DFT results

GGA-PBEsol predicts that CaPtCu4 (space group P-6m2, no. 187) (remark: without LO-TO splitting) has a highest-frequency Γ mode without LO–TO splitting of 269 cm⁻¹.
GFN1-xTB (tight binding) predicts that ordered In0.8Ga0.2P0.8As0.2 (space group I-4m2, no. 119) (external pressure of 2 GPa) (remark: without LO-TO splitting) has a highest-frequency Γ mode without LO–TO splitting of 378 cm⁻¹.
GGA-PBEsol gives Cs2SrF4 (space group I4/mmm, no. 139) (external pressure of 4 GPa) (remark: without LO-TO splitting) a highest-frequency Γ mode without LO–TO splitting of 440 cm⁻¹.
r²SCAN gives Rb2SCl6 (space group Fm-3m, no. 225) (+1% strain along [111], no Poisson relaxation) (remark: without LO-TO splitting) a highest-frequency Γ mode without LO–TO splitting of 342 cm⁻¹.
PET-MAD-S 1.6+D3(BJ) (machine-learned potential) gives PSF3 (space group Pmn21, no. 31) (external pressure of 0.5 GPa) (remark: without LO-TO splitting) a highest-frequency Γ mode without LO–TO splitting of 945 cm⁻¹.
GGA-PBEsol predicts that LuC3O6H3 (space group R3m, no. 160) (remark: without LO-TO splitting) has a highest-frequency Γ mode without LO–TO splitting of 2951 cm⁻¹.
HISS+SOC gives L10 VRh (remark: without LO-TO splitting) a highest-frequency Γ mode without LO–TO splitting of 281 cm⁻¹.
GGA-PBEsol predicts that YZrSnC (space group P-6m2, no. 187) (remark: without LO-TO splitting) has a highest-frequency Γ mode without LO–TO splitting of 500 cm⁻¹.
r²SCAN predicts that ordered Mg0.25Cd0.25Zn0.5O (space group Pmm2, no. 25) (remark: without LO-TO splitting) has a highest-frequency Γ mode without LO–TO splitting of 563 cm⁻¹.
r²SCAN+D3(BJ) gives HfRuI6 (space group P-31m, no. 162) (+1.5% (0001) biaxial strain) (remark: without LO-TO splitting) a highest-frequency Γ mode without LO–TO splitting of 198 cm⁻¹.
PET-OMat-S (machine-learned potential) gives Rh10SnPb (space group C2/m, no. 12) (uniaxially strained by +2% along [100]) (remark: without LO-TO splitting) a highest-frequency Γ mode without LO–TO splitting of 211 cm⁻¹.
GGA-PBEsol predicts that Sr2ZnTe2F2 (space group P-4m2) (+1.2% biaxial strain in the (100) plane) (remark: without LO-TO splitting) has a highest-frequency Γ mode without LO–TO splitting of 269 cm⁻¹.
MACE-MPA-0 (machine-learned potential) predicts that VFe2Ni (space group R-3m, no. 166) (remark: without LO-TO splitting) has a highest-frequency Γ mode without LO–TO splitting of 256 cm⁻¹.
r²SCAN gives InTaO4 (space group C2/m, no. 12) (remark: without LO-TO splitting) a highest-frequency Γ mode without LO–TO splitting of 962 cm⁻¹. As measured, InTaO4 (P2/c) has a highest zone-centre phonon of 829 cm⁻¹ (powder, Raman scattering).
MACE-MPA-0 (machine-learned potential) predicts that MgCr2SnO6 (space group R3) (on the lattice of MnCr2SnO6) (remark: without LO-TO splitting) has a highest-frequency Γ mode without LO–TO splitting of 631 cm⁻¹.
PET-OMat-S (machine-learned potential) gives Ni2CuSn (space group P63/mmc, no. 194) (remark: without LO-TO splitting) a highest-frequency Γ mode without LO–TO splitting of 245 cm⁻¹.
GGA-PBEsol predicts that NaLiGeF6 (space group P312, no. 149) (remark: without LO-TO splitting) has a highest-frequency Γ mode without LO–TO splitting of 588 cm⁻¹.
GGA-PBEsol gives TiV2TaC4 (space group Pmm2, no. 25) (remark: without LO-TO splitting) a highest-frequency Γ mode without LO–TO splitting of 713 cm⁻¹.
r²SCAN predicts that Cd6SeS3Te2 (space group C2, no. 5) (applied [100]–[010] shear of +1.2%) (remark: without LO-TO splitting) has a highest-frequency Γ mode without LO–TO splitting of 266 cm⁻¹.
r²SCAN gives ZrIrBi (space group F-43m, no. 216) (remark: without LO-TO splitting) a highest-frequency Γ mode without LO–TO splitting of 182 cm⁻¹.
GGA-PBEsol predicts that YAu2Al3 (space group P6/mmm, no. 191) (remark: without LO-TO splitting) has a highest-frequency Γ mode without LO–TO splitting of 435 cm⁻¹.
LDA predicts that Rb2CaMgF6 (space group Fm-3m) (remark: without LO-TO splitting) has a highest-frequency Γ mode without LO–TO splitting of 507 cm⁻¹.
PET-OMat-S (machine-learned potential) gives IrGe2 (space group I4/mcm, no. 140) (remark: without LO-TO splitting) a highest-frequency Γ mode without LO–TO splitting of 251 cm⁻¹.
r²SCAN gives HgAl2Te4 (space group P-42m, no. 111) (remark: without LO-TO splitting) a highest-frequency Γ mode without LO–TO splitting of 345 cm⁻¹.